Crystal & Space group & Case & Functional & Result & lab value \\
\hline
Ag$_8$Zn$_2$Sn & P2/m & 119Sn Mössbauer resonance & DFT-r2SCAN & δ(Sn) relative to CaSnO$_3$ or SnO$_2$ 2.08 mm/s; quadrupole splitting (QS) at the Sn site -0.82 mm/s; V$_{zz}$ at the Sn nucleus 9.58 ×10²¹ V/m²; electric field gradient asymmetry η at the tin nucleus 0.44 & - \\
NaLiY2Te4 & P2/m & - & r²SCAN+rVV10 shifted to the HSE06 gap & computed optical absorption onset relative to E$_g$ 1.07 eV; direct absorption onset at α = 10 μm⁻¹ 2.94 eV; direct-transition absorption coefficient α(589 nm) 0.00 per μm; ideal PCE at 0.5 μm absorber thickness (direct transitions only) 4.0 % & - \\
δ2-MoN & - & - & DFT-r2SCAN & compression modulus 373 GPa & MoN (P63mc): bulk modulus = 360 GPa (polycrystal, ultrasonic velocities) \\
ZrV$_2$Se$_4$ & Cm & - & DFT-r2SCAN & elastic tensor component C$_{46}$ 8.3 GPa & - \\
ScNiRuIn & F$\bar{4}$3m & - & DFT-r2SCAN & σ$_{abs}$/V for a small spherical nanoparticle in water at λ = 400–700 nm 15 μm²/μm³; σ$_{abs}$/V for a small spherical nanoparticle in water at λ = 700–1350 nm 6.1 μm²/μm³ & - \\
YAu$_2$In$_3$ & Pmc2$_1$ & - & DFT-r2SCAN & volume 22.6 Å3/atom & - \\
PtAu$_{14}$In & Amm2 & - & DFT-r2SCAN & Drude plasma frequency 5.81 eV; RMS Fermi velocity 8.99 ×10⁵ m/s; ρ$_{0λ}$ product 14.4 ×10⁻¹⁶ Ω m²; lowest free-carrier plasma energy 5.46 eV; largest principal plasma frequency 6.30 eV; ρλ product along the best axis 12.9 ×10⁻¹⁶ Ω m² & - \\
Cu$_3$V$_2$O$_8$ & P2$_1$/c & - & DFT-r2SCAN & electron effective mass in a direction tilted 11 degrees from the c axis 9.9 mₑ; electron effective mass along b 11 mₑ; electron effective mass at 11° from the normal to the bc plane 44 mₑ & - \\
NiGeO$_3$ & R$\bar{3}$ & - & r²SCAN+U & electron effective mass for density of states calculations 0.32 mₑ; effective DOS N$_c$ (T = 300 K) 4.6e+18 per cm³; energy of the next same-spin conduction band above the lowest conduction band 0.57 eV; valence-band hole effective mass 7.4 mₑ; hole density-of-states effective mass 14 mₑ; hole effective density of states (Nv) at 300 K 1.4e+21 per cm³ & - \\
TaRuRhPd & Pmmm & - & DFT-r2SCAN & closest Rh–Pd contact distance 2.71 Å; closest Ta–Ru contact distance 2.71 Å & - \\
Pt$_2$Cu$_5$Al & Pbam & - & DFT-r2SCAN & lightness in the CIE L*a*b* color space 83; a* 1; colour coordinate b* 6; C*$_{ab}$ 6 & - \\
YAg$_2$Sn$_2$ & I4/mmm & 119Sn Mössbauer resonance & DFT-r2SCAN & δ(Sn) relative to CaSnO$_3$ or SnO$_2$ 1.74 mm/s; quadrupole splitting (QS) at the Sn site -0.73 mm/s; V$_{zz}$ at the Sn nucleus 8.87 ×10²¹ V/m²; electric field gradient asymmetry η at the tin nucleus 0.00 & - \\